Calculated properties

Task: estimate the GGA-PBEsol result for Zr3HfO8 (space group Amm2) (-1.5% biaxial strain in the (001) plane).
Answer: average volume per atom 10.8 Å³ per atom

Task: estimate the GGA-PBE result for Cu3Sn (space group #221).
Answer: average volume per atom 14.9 Å³ per atom
Experimentally, Cu3Sn (Cmcm) has a volume of 14.28 Å³/atom (293 K, diffraction).

Q: What does PBE0 give for La2NAs (space group P3m1)?
A: The calculated min. direct gap is 2.587 eV.

Q: What does DFT-LDA give for In3Ga2Al2P7 (space group #160) (-1.2% biaxial strain in the (10-10) plane)?
A: The average volume per atom is 21.6 Å³ per atom.

Task: estimate the GGA-PBEsol result for LaOs3Si2 (space group #191) (-1% uniaxial strain along [11-20]).
Answer: uniaxial stress σ (positive in tension) -1.569 GPa

Task: estimate the GGA-PBE result for Ruddlesden–Popper Sr3Ru2O7 (space group #139) (+2% uniaxial strain along [100]).
Answer: average volume per atom 13.6 Å³ per atom
In the lab, unstrained Sr3Ru2O7 (I4/mmm) shows a volume of 12.96 Å³/atom (diffraction).

Q: What does DFT-LDA give for InAlNSb (space group #160) (+1% biaxial strain in the (0001) plane)?
A: The strain perpendicular to the (0001) plane is -0.708 %.

Q: What does GGA-PBEsol give for tetragonal GeO2?
A: The calculated energy band gap is 1.56 eV.
In experiments on it, the band gap is 4.68 eV (rutile, 10 K, optical absorption).